Calculated properties

As4 Ba1 O12 Sr1 (No. 10) by MACE-MPA-0 (machine-learned potential) → bulk modulus B 104 GPa
Pb5 S4 Se2 Sn1 (No. 12), +3% uniaxial strain along [010] by GGA-PBE (remark: doubtful: the gap is so narrow that the bands may be crossed or inverted) → computed E$_{g}$^dir 0.288 eV
Al1 Ga1 In6 P8 (No. 6) by GGA-PBEsol → cell volume per atom 24.1 A^3/atom
As2 Mo1 Nb1 (No. 25), +3% biaxial strain in the (010) plane, other dimensions held by GGA-PBE → electronic density of states near the Fermi level (within about 0.2 eV) 0.468 states/eV per atom, Fermi velocity averaged over the Fermi surface 3.457 10⁵ m/s
O4 Si1 Sn1 (No. 65) by GGA-PBEsol (remark: without LO-TO splitting) → highest phonon wavenumber at q = 0 (without LO–TO splitting) 826 cm-1
Ca1 Fe2 P2 (No. 139) by PET-OMat-S (machine-learned potential) → E$_{form}$ -0.86 eV atom⁻¹
chromium monoxide (No. 131), +0.8% biaxial strain in the (001) plane by SCAN → harmonic mean of the directional hole effective masses 1.365 m₀, highest spin magnetic moment among all atomic sites 3.361 μB, strain-induced change in total energy 0.612 meV/atom, half-trace of the in-plane stress tensor (compression negative) 1.435 GPa
Ni3Cu3In2 (R-3m) by r²SCAN (remark: doubtful: it includes the strain energy of another functional's geometry) → E$_{form}$ 0.01 eV atom⁻¹
Co2 O1 S1 (No. 187) by GGA-PBE (remark: doubtful) → electronic density of states near the Fermi level (within about 0.2 eV) 0.631 states/eV per atom
B1 scandium monoselenide, +1.6% uniaxial strain along [111] by MACE-MPA-0 (machine-learned potential) → cell volume per atom 20.4 A^3/atom; vs lab value: unstrained ScSe (Fm-3m): volume 20.09 Å³/atom (diffraction)
Nb1 Se8 W3 (No. 187) by r2SCAN+rVV10 → lowest ω$_{opt}$(Γ) (< 0 if imaginary) 14.74 cm-1
zinc-blende gallium(III) arsenide by PET-MAD-S 1.6 (machine-learned potential) → energy relative to the NiAs-type phase -450.1 meV/atom
magnetite (ferroferric oxide) (No. 227), on the lattice of Ga3O4 by GGA-PBE → average nearest-neighbor distance ⟨d$_{NN}$⟩ 2.000 Å, mean first-shell distance at the Fe site 2.065 Å
O6 Pb1 Sr2 Ti1 (No. 99), +0.5% uniaxial strain along [100] by GGA-PBE → harmonic mean of the directional hole effective masses 1.548 m₀
rock-salt lead(II) selenide (No. 225), at 2 GPa by LDA (VWN) → computed band gap 0.16 eV; vs lab value: PbSe (Fm-3m) at ambient pressure: band gap 0.26 eV (295 K, optical absorption edge)
C3 Ge2 Si4 Ta1 (No. 156) by GFN1-xTB (tight binding) → cell volume per atom 14.5 A^3/atom
Al8 Cu3 Rh1 (No. 5) by r²SCAN (remark: doubtful: it includes the strain energy of another functional's geometry) → E$_{form}$ -0.29 eV atom⁻¹
Ga1 N8 Sc1 Y6 (No. 10) by GGA-PBEsol → cell volume per atom 13.3 A^3/atom
GeHfO4 (Cmmm) by SevenNet-l3i5 (machine-learned potential) → bulk modulus B 210 GPa; vs lab value: GeHfO4 (I41/a): bulk modulus 242 GPa
As1 Ga1 In1 N1 (No. 156) by GGA-PBE → ρ$_{calc}$ 5.747 g cm⁻³, average nearest-neighbor distance ⟨d$_{NN}$⟩ 2.268 Å, lattice constant a 3.755 Å, length of lattice vector c 12.94 Å, average of the 4 shortest interatomic distances from the N site 2.177 Å
Al3 B5 N8 (No. 25), at 1 GPa by vdW-DF-cx (remark: doubtful) → harmonic mean of the directional hole effective masses 1.255 m₀
Au1 K1 Na4 Sb2 (No. 166) by GGA-PBEsol → harmonic mean of the directional hole effective masses 0.347 m₀
As3 Ga1 In3 Sb1 (No. 38) by DFT-LDA → lowest ω$_{opt}$(Γ) (< 0 if imaginary) 28.48 cm-1
Ge2 Ta1 V1 (No. 166) by GGA-PBE → electronic density of states near the Fermi level (within about 0.2 eV) 1.047 states/eV per atom, Fermi velocity averaged over the Fermi surface 2.285 10⁵ m/s, spin polarization P close to the Fermi level 35.58 %, highest spin magnetic moment among all atomic sites 0.948 μB
strontium aluminum tantalate (No. 123) by GGA-PBEsol → cell volume per atom 12.0 A^3/atom
Au7 Pd1 (No. 65), -3% uniaxial strain along [100] by GGA-PBEsol → longest Au bond length in the first coordination shell 2.919 Å, mean transverse strain ε$_{trans}$ 1.273 %
Pb2HfZrO6 (P4/mmm), on the lattice of Pb2HfTiO6 by DFT-LDA → computed band gap 2.28 eV
Cl1 In2 Sb1 (No. 31), -2% uniaxial strain along [010] by HSE06@PBE → computed E$_{g}$^dir 0.941 eV
TaNbCN (P63mc), +1.6% biaxial strain in the (0001) plane by LAK → computed band gap 0.00 eV
Nb1 Ru2 Ti1 (No. 225), at 15 GPa by r²SCAN (remark: doubtful) → electronic density of states near the Fermi level (within about 0.2 eV) 0.693 states/eV per atom
O6 Pb1 Ru2 Sr1 (No. 225), on the lattice of BaSrRu2O6 by LAK (remark: doubtful: the cells may be in different spin or electronic states, so their differences needn't come from the stated change) → net magnetization 0.49 μ_B/atom
Ba1 Fe1 O3 (No. 221), +1.5% shear strain between [001] and [110] by WC → net magnetization 0.72 μ_B/atom; vs lab value: unstrained Ba1 Fe1 O3 (cubic perovskite, Pm-3m): saturation moment per atom 0.7 μB (powder, in a saturating field, magnetisation)